Simulation summary

Mo2AlC (space group R-3m); hybrid DFT (HSE06); lowest zone-center optical phonon frequency (negative if imaginary) 134.2 1/cm
monoclinic ordered Rb0.5Na0.5GeH3 (space group Pm); DFT (LDA); electron effective mass m* 0.40 m_0
Mg2SnHg3Se3Te3 (space group Cm); hybrid DFT (HSE06); density 5.982 g/cm3; mean nearest-neighbour (NN) spacing 2.698 Å; lattice parameter a 7.967 Å; b-axis lattice constant 13.73 Å; unit-cell edge length c 7.539 Å; lattice angle β of the conventional cell 110.8 °
RbCuZnSe2 (space group Cmme); DFT-PBEsol; θD from elastic constants 160.3 K
cubic AuGaZr (space group F-43m); PET-OMat-S (machine-learned potential); polycrystalline longitudinal sound velocity 4.406 km/s; isotropic aggregate VS 2.248 km/s; θD from elastic constants 272.4 K
trigonal AlGa3N3Sb (space group P3m1); hybrid DFT (HSE06); electronic density of states near the Fermi level (within about 0.2 eV) 0.122 states/eV per atom
Hg3Se2Te (space group P3m1); PBEsol+U+D4; lowest zone-center optical phonon frequency (negative if imaginary) 16.63 1/cm
tetragonal Al2PtTi (space group P4/mmm); DFT-PBEsol; C13 123.6 GPa; C33 214.6 GPa; C44 104.5 GPa; ν_VRH 0.293; polycrystalline longitudinal sound velocity 5.630 km/s; isotropic aggregate VS 3.048 km/s
Hf2N (space group Pnnm); rev-vdW-DF2; electronic density of states near the Fermi level (within about 0.2 eV) 0.435 states/eV per atom
tetragonal Ge3Si2Sn (space group I-4m2), +2% uniaxial strain along [001]; PBEsol on HSE06 bands+SOC; mean mobility of electrons over crystal directions at 300 K 576.3 cm² V⁻¹ s⁻¹; electron mobility μe in the loading direction at T = 300 K 739.1 cm² V⁻¹ s⁻¹; p-type carrier mobility at 300 K (orientational average) 5680 cm² V⁻¹ s⁻¹; 300 K mobility of holes in the loading direction 4979 cm² V⁻¹ s⁻¹; 300 K mobility of holes averaged over directions perpendicular to the stress 6030 cm² V⁻¹ s⁻¹
orthorhombic O2TeZn3 (space group Cmc21); DFT-PBEsol (remark: doubtful); low-frequency dielectric constant 17.1
hexagonal Al3Ge2PtZr3 (space group P-62m); PET-OMat-S (machine-learned potential); C44 68.86 GPa; ν_VRH 0.378; polycrystalline longitudinal sound velocity 4.722 km/s; isotropic aggregate VS 2.093 km/s; θD from elastic constants 269.5 K
Li3AgBr3I (space group Cm); DFT (r2SCAN) (remark: doubtful); harmonic average of the effective mass of holes over crystal directions 1.909 m_0
hexagonal BCaPt3 (space group P-6m2); DFT-PBEsol; (ρλ)_ab 27.12 10⁻¹⁶ Ω m²; bulk resistivity × MFP, c direction 25.31 10⁻¹⁶ Ω m²; ν_VRH 0.344
rhombohedral AsInO3 (space group R3m); hybrid DFT (HSE06); computed smallest valence-to-conduction band gap at the same k-point 4.938 eV
WTiC2 (space group P31m); DFT-PBEsol; lowest zone-center optical phonon frequency (negative if imaginary) 100.6 1/cm
tetragonal Fe2Mg2Y (space group I4/mmm); MACE-MPA-0 (machine-learned potential); atomic volume 19.8 Å^3/atom
Sb4SeTe5 (space group C2/m); HISS; computed band gap 0.00 eV
hexagonal tungsten monohydride (WH) (space group P63/mmc), -1.5% biaxial strain in the (0001) plane; DFT (r2SCAN); electronic density of states near the Fermi level (within about 0.2 eV) 0.326 states/eV per atom; ⟨vF⟩ 4.983 10⁵ m/s; ΔE vs. the undeformed cell 7.419 meV/atom; average in-plane stress (tensile positive) -8.992 GPa
trigonal AsGa6N2P3 (space group P3m1), +3% biaxial strain in the (0001) plane; hybrid DFT (HSE06); computed band gap 0.00 eV
ZrAg5 (space group Cmmm), on the lattice of ZrPd5; DFT-PBEsol; computed band gap 0.00 eV
Sr2Cd4AlInSi2 (space group C2); DFT-PBEsol; lowest zone-center optical phonon frequency (negative if imaginary) 48.99 1/cm
orthorhombic Ni2PdS4 (space group Cmmm); DFT (r2SCAN); longest S–X distance (X = first-shell neighbor) 2.393 Å
trigonal Hg4STe5Zn2 (space group P3m1); DFT (r2SCAN) (remark: without LO-TO splitting); ω_max(Γ) 298 1/cm
tetragonal Cu2NbPt (space group P4/mmm); OFR2; E_form -0.01 eV/atom
rhombohedral Cd3Pb2STe4 (space group R3m); AM05; electron effective mass m* 0.19 m_0
RbAuS2 (space group Pmmm); DFT (LDA); E_form -0.66 eV/atom
monoclinic AsIn4NP2 (space group Cm); DFT-PBEsol; E_form -0.07 eV/atom
rock-salt zinc oxide (space group Fm-3m); PET-OMAD-S (machine-learned potential); incompressibility 172 GPa; vs experimental value: bulk modulus 194 GPa (powder, 300 K, high-pressure X-ray diffraction)
Cu2SnSiO6 (space group Pmm2), +1.5% shear strain between [100] and [010]; DFT (r2SCAN) (remark: not the ground state; doubtful: it relaxed to a cell whose proportions differ from the given one's by over 8%; without LO-TO splitting); ω_max(Γ) 960 1/cm
hexagonal yttrium dialuminide (YAl2) (space group P63/mmc); DFT (r2SCAN); density 3.911 g/cm3; mean nearest-neighbour (NN) spacing 2.900 Å; lattice parameter a 5.516 Å; unit-cell edge length c 9.208 Å; average Y-site bond length (16 nearest neighbors) 3.292 Å; vs experimental value: YAl2 (Fd-3m): density 3.933 g/cm³ (X-ray density)
spinel Fe2O4Pb; v2-sregTM (remark: not the ground state); computed band gap 0.00 eV